{"compound": "BrCl5Cs2Tl2", "space_group": "I4mm", "system": "-2.4% uniaxial strain along [100]", "method": "HSE06@PBE", "calculated energy gap [eV]": 1.23}
{"compound": "Se3TeW2", "space_group": "P3m1", "system": "+2% biaxial strain in the (0001) plane, other dimensions held", "method": "HSE06@PBE", "calculated energy gap [eV]": 1.15}
{"compound": "β-Br4Si", "system": "+0.75% uniaxial strain along [001]", "method": "HSE06 hybrid DFT", "calculated energy gap [eV]": 5.30}
{"compound": "AlB5N4Sb2", "space_group": "Cm", "method": "DFT (PBEsol)", "calculated energy gap [eV]": 0.00}
{"compound": "tetragonal Br6K2Sn", "system": "+2% uniaxial strain along [100], other dimensions held", "method": "HSE06@PBE", "calculated energy gap [eV]": 2.59}
{"compound": "K2BaSnO4", "space_group": "C2/m", "method": "HSE06@PBE", "calculated energy gap [eV]": 3.34}
{"compound": "Pt3Se8Ta2", "space_group": "Pbam", "system": "-1% biaxial strain in the (001) plane", "method": "PBE0@PBE", "calculated energy gap [eV]": 1.92}
{"compound": "NbO4V", "space_group": "P2_1", "method": "HSE06 hybrid DFT", "remark": "doubtful: the step to a band edge, which was taken from another method's bands, may not hold here", "calculated energy gap [eV]": 1.76}
{"compound": "beta-Li3N", "space_group": "P6_3/mmc", "system": "+0.75% biaxial strain in the (10-10) plane", "method": "DFT (PBE)", "calculated energy gap [eV]": 1.23, "observed": "unstrained Li3N (P6/mmm): band gap = 2.2 eV (300 K)"}
{"compound": "Ga5GeSn2", "space_group": "P3m1", "method": "TPSS", "calculated energy gap [eV]": 0.00}
{"compound": "Ruddlesden-Popper Sr2SnO4", "space_group": "I4/mmm", "system": "-0.75% biaxial strain in the (001) plane", "method": "LDA (VWN)", "calculated energy gap [eV]": 2.51, "observed": "unstrained Sr2SnO4 (Cmce): optical gap = 4.6 eV (roughly, at an unstated temperature, by optical absorption)"}
{"compound": "NaBiHf2O6", "space_group": "I-42m", "method": "DFT (PBE)", "calculated energy gap [eV]": 2.32}
{"compound": "BN2Sc", "space_group": "I4_1/amd", "system": "at 5 GPa", "method": "PBE0", "remark": "doubtful: the step to a band edge, which was taken from another method's bands, may not hold here", "calculated energy gap [eV]": 1.69}
{"compound": "MgZn3O4", "space_group": "P3m1", "method": "r2SCANh", "calculated energy gap [eV]": 2.58, "observed": "MgZn3O4 (alloy, P63mc): band gap = 3.83 eV (film, optical absorption)"}
{"compound": "BaHf2O6Pb", "space_group": "Pmm2", "system": "+2.4% uniaxial strain along [001], other dimensions held", "method": "HSE06@PBE", "calculated energy gap [eV]": 4.93}
{"compound": "VWC2", "space_group": "R-3m", "system": "on the lattice of TaWC2", "method": "DFT (PBEsol)", "calculated energy gap [eV]": 0.00}